Simulation summary

LuOs₂B₃ (#63); r2SCAN; volume 11.1 Å³ per atom
RuOsAs₄ (#10); r2SCAN; volume 17.0 Å³ per atom
PbHfSe₃ (#11); r2SCAN+rVV10; volume 28.9 Å³ per atom
NaTl₂ScF₆ (#225); r2SCAN; volume 15.8 Å³ per atom
AgBaSmTe₃ (#63), without spin polarization; PBE; volume 33.6 Å³ per atom
RbNaNi₂F₆ (#99); r2SCAN+U; volume 13.0 Å³ per atom
Co₅S₄Br₂ (#164); r2SCAN+rVV10; volume 18.6 Å³ per atom
BaMnO₂ (#152); r2SCAN+U; volume 17.5 Å³ per atom
YMn2GeSi (I4mm); r2SCAN; volume 17.4 Å³ per atom
GdIr₃ (#221); r2SCAN; volume 16.6 Å³ per atom
Mg₂Cu (#70); PBE; volume 18.2 Å³ per atom [measured: volume 18.22 Å³/atom (diffraction)]
FePO₄ (#21); r2SCAN; volume 25.1 Å³ per atom [measured: FePO4 (P3121): volume 13.62 Å³/atom (173 K, diffraction)]
NdRhPdP₂ (#129); r2SCAN; volume 17.0 Å³ per atom
CsLiPtSe₃ (#194); vdW-DF-cx; volume 27.1 Å³ per atom
YZnPb (#194); r2SCAN; volume 24.1 Å³ per atom
OsO3 (Pmmm); r2SCAN; volume 13.5 Å³ per atom
TiCuGe₂ (#129); r2SCAN+rVV10; volume 14.7 Å³ per atom
Nb₇C (#139); r2SCAN+rVV10; volume 16.4 Å³ per atom
Ge₂AsP₃ (#62); r2SCAN; volume 23.9 Å³ per atom
β-Mn₂V₂O₇; r2SCAN+U+rVV10; volume 12.5 Å³ per atom [measured: volume 12.85 Å³/atom (diffraction)]
LiFeGe (#59); r2SCAN; volume 14.4 Å³ per atom
cubic perovskite CsHgF₃; HSEsol; volume 18.8 Å³ per atom [measured: volume 19.09 Å³/atom (diffraction)]
Ba₄NI₂Cl₃ (#5); r2SCAN; volume 38.0 Å³ per atom
Li2Co3SbO8 (R-3m); r2SCAN+U; volume 9.7 Å³ per atom